Within HSE06, CsLi2BaBr5 (P4/mmm) is found to have a calculated widest gap near the Fermi level of 5.425 eV and a calculated gap between filled and empty levels of 5.425 eV.
H(O) in Zn₂SiO₄ (zinc silicate) (I4̄2d) (1 in 16) was studied in HSE06, where its calculated widest gap near the Fermi level equals 3.087 eV, its calculated gap between filled and empty levels equals 1.102 eV, its net spin moment of the cell equals 1 μB and its largest spin moment on one atom equals 0.075 μB. In experiments on undoped Zn2SiO4 (willemite, R-3), the band gap is 5.4 eV.
P(Se) in Ge₃SeTe₂ (P3m1) (1 in 4) was studied in HSE06, where its calculated widest gap near the Fermi level equals 0.340 eV and its calculated gap between filled and empty levels equals 0.000 eV.
SrZnO2 (P3121) was studied in HSE06, where its calculated widest gap near the Fermi level equals 3.855 eV and its calculated gap between filled and empty levels equals 3.855 eV. Experimentally, SrZnO2 (Pnma) has a band gap of 3.95 eV (nanostructure, optical absorption edge).
Within rev-vdW-DF2, Sn₃Pt₂S₁₀ (P3̄m1) is found to have a calculated widest gap near the Fermi level of 0.213 eV and a calculated gap between filled and empty levels of 0.213 eV.
Cr(Mg) in MgB₄ (magnesium tetraboride) (Pnma) (1 in 8) was studied in HSE06 (remark: doubtful: a hybrid seldom loses a moment, so this one has probably kept a false state from its start), where its calculated widest gap near the Fermi level equals 0.206 eV, its calculated gap between filled and empty levels equals 0.206 eV, its net spin moment of the cell equals 0.000 μB and its largest spin moment on one atom equals 0.017 μB.
Neutral V(Hf) in Hf₂SnGeO₈ (C2/m) (36-atom cell) was studied in DD-r²SCANH (remark: doubtful), where its calculated widest gap near the Fermi level equals 2.954 eV.
Within HSE06, neutral V(Cs) (16-fold site) in Cs₂Li₄AsSb (Pmm2) (32-atom cell) is found to have a calculated widest gap near the Fermi level of 1.322 eV and a calculated gap between filled and empty levels of 0.000 eV.
Within TASK, Ga(W) in SrWO₄ (strontium tungstate) (C2/c) (1 in 4) is found to have a calculated widest gap near the Fermi level of 4.111 eV and a calculated gap between filled and empty levels of 0.071 eV.
As(V) in high-pressure delta-vanadium pentoxide (1 in 8) was studied in PBE0 (remark: doubtful: the cell isn't fully relaxed), where its calculated widest gap near the Fermi level equals 3.874 eV and its calculated gap between filled and empty levels equals 3.874 eV. In the lab, undoped V2O5 (Pmmn) shows a band gap of 2.2 eV (indirect).
Cd₅S₂SeTe₂ (Cm) was studied in PBEsol, where its calculated widest gap near the Fermi level equals 0.404 eV and its calculated gap between filled and empty levels equals 0.404 eV.
Within HSE06, MgHgSn₂P₄ (I4̄) is found to have a calculated widest gap near the Fermi level of 1.311 eV and a calculated gap between filled and empty levels of 1.311 eV.